compound; space group; case; method; remark; volume [Å³ per atom]; observed
SnSi4C2Ge3; Cm; +2% [001] uniaxial strain; GGA-PBE; -; 17.6; -
SnInAg6; Pmm2; -; GGA-PBE; -; 19.8; -
Ta3Mo3C4; P3m1; -; PET-OMat-S (machine-learned potential); -; 12.3; -
GaAlIn2O6; Cm; biaxially strained by -0.75% in the (001) plane; MACE-MPA-0 (machine-learned potential); -; 12.4; -
BaGaGeH; P3m1; -; r2SCAN meta-GGA; -; 21.4; -
AgCrZrS4; P2/m; -; GGA-PBE; -; 20.7; -
Hg4CdTe5; I-4m2; -; Stillinger-Weber (force field); -; 33.8; -
Mn2BiSbO6; R3; non-spin-polarized; GGA-PBE; -; 11.5; -
Mg2Cd2Zn3Se7; R3m; -; SevenNet-0+D3(BJ) (machine-learned potential); -; 25.3; -
rock-salt indium arsenide; Fm-3m; -; GGA-PBEsol; -; 22.6; InAs (F-43m): volume 27.79 Å³/atom (diffraction)
TaZrSi4; F222; -; GGA-PBE; -; 15.6; -
TaZrC; R3m; -; SevenNet-0 (machine-learned potential); -; 15.4; -
AgCuAu2Na12O8; Amm2; biaxially strained by -2% in the (001) plane; GGA-PBE; -; 17.8; -
Pb2GeSi; C222; -; GGA-PBEsol; -; 24.2; -
ZrMoSe4; P-6m2; -; rev-vdW-DF2; -; 22.7; -
SbRuO3; P4mm; -; rSCAN; -; 12.6; -
HfTiCu2Ge2; I4mm; +3.6% biaxial strain in the (110) plane; SevenNet-0 (machine-learned potential); -; 16.5; -
Mg2Ba; P63/mmc; -; PBE+D3(BJ); doubtful: the cell isn't fully relaxed; 32.7; volume 34.04 Å³/atom (293 K, diffraction)
Nb2TaK3O9; Cmmm; biaxially strained by -0.8% in the (001) plane; MACE-MPA-0 (machine-learned potential); -; 13.1; -
GaIn3Se2S2; R3m; biaxially strained by +0.8% in the (0001) plane; rev-vdW-DF2; -; 27.2; -
B11 AgTi; P4/nmm; biaxially strained by +0.75% in the (001) plane; PW91; -; 17.5; unstrained AgTi (P4/mmm): volume 17.17 Å³/atom (diffraction)
wurtzite zinc selenide; P63mc; -; WC; -; 23.0; volume 22.39 Å³/atom (diffraction)
CoMnLa2Si2; P-4m2; +1.2% [110] uniaxial strain; MACE-MPA-0 (machine-learned potential); -; 20.6; -
TiZrHfO6; P3m1; -; SevenNet-0 (machine-learned potential); -; 10.6; -